Q: What does r²SCAN give for the (01-11) surface of trigonal Ca1 P2 Zn2 (P-3m1)?
A: The ionization potential is 4.00 eV.
When Ca1 P2 Zn2 (P-3m1) is measured, the ionisation energy is 5 eV (powder, photoelectron yield spectroscopy).

Q: What does r2SCAN+rVV10 give for the (0001) surface of hexagonal N4 Si2 W1 (P6₃/mmc)?
A: The ionization potential is 5.15 eV.

Task: estimate the r2SCAN+rVV10 result for the (111) surface of monoclinic Ca1 Mo2 O12 P2 Si1 (C2/c).
Answer: ionization potential 5.13 eV

Q: What does r²SCAN give for the (0001) surface of trigonal As2 Dy1 Li3 (P-3m1) (remark: 4f levels left out)?
A: The ionization potential is 3.01 eV.

Q: What does r²SCAN give for the (10-10) surface of hexagonal Dy2 O2 S1 (P6₃/mmc) (remark: 4f levels left out)?
A: The ionization potential is 5.80 eV.

Q: What does r²SCAN give for the (001) surface of Ag2Cd2P3S9 (C2/m)?
A: The ionization potential is 6.35 eV.

Q: What does r2SCAN+rVV10 give for the (0001) surface of trigonal I2 Sr1 (P-3m1)?
A: The ionization potential is 7.05 eV.

Q: What does r²SCAN give for the (001) surface of Zr3N4 (Pnma)?
A: The ionization potential is 5.32 eV.

Q: What does r²SCAN give for the (11-20) surface of hexagonal O11 Sr1 Ta4 (P6₃22)?
A: The ionization potential is 7.07 eV.

Task: estimate the r2SCAN+U+rVV10 result for the (0001) surface of rhombohedral As1 Cs1 Ni2 O7 Si1 (R-3).
Answer: ionization potential 3.31 eV

Q: What does r²SCAN give for the (10-2) surface of triclinic Mg1 O7 Ti3 (P-1)?
A: The ionization potential is 7.61 eV.

Task: estimate the r²SCAN result for the (11-20) surface of rhombohedral Ca4 Ga6 O14 (R3m).
Answer: ionization potential 5.01 eV

Task: estimate the r2SCAN+U result for the (10-10) surface of 2H-CuCoO₂ (no spin).
Answer: ionization potential 5.43 eV

Task: estimate the r²SCAN result for the (011) surface of monoclinic Hg1 In1 K1 Rb2 S3 Te1 (P2₁/c).
Answer: ionization potential 3.87 eV

Q: What does r2SCAN+rVV10 give for the (010) surface of orthorhombic O7 Sr2 Ta2 (Cmc2₁)?
A: The ionization potential is 6.82 eV.

Q: What does r²SCAN give for the (001) surface of tetragonal Mg1 S1 (P4/m)?
A: The ionization potential is 5.78 eV.

Q: What does r²SCAN give for the (100) surface of Li6YN3 (C2/m)?
A: The ionization potential is 3.04 eV.

Task: estimate the r²SCAN result for the (101) surface of Na3AuO3 (P42/mnm).
Answer: ionization potential 3.56 eV

Task: estimate the r2SCAN+rVV10 result for the (110) surface of tetragonal Br4 Ge3 Se4 (P-42m).
Answer: ionization potential 6.11 eV

Q: What does r2SCAN+rVV10 give for the (0001) surface of tetradymite-type Bi₂TeSe₂?
A: The ionization potential is 5.85 eV.

Q: What does r²SCAN give for the (100) surface of Mg2PtTi2O8 (C2/m)?
A: The ionization potential is 5.34 eV.

Task: estimate the r²SCAN result for the (010) surface of orthorhombic Mg2 Se8 Sn2 Ti1 (P2₁2₁2₁).
Answer: ionization potential 6.10 eV

Task: estimate the r2SCAN+rVV10 result for the (21-31) surface of trigonal Al3 Ir1 Te6 (P-31c).
Answer: ionization potential 5.56 eV

Q: What does r²SCAN give for the (11-20) surface of trigonal Ga2 Lu3 O18 Sc1 Sr9 (P-3c1)?
A: The ionization potential is 3.75 eV.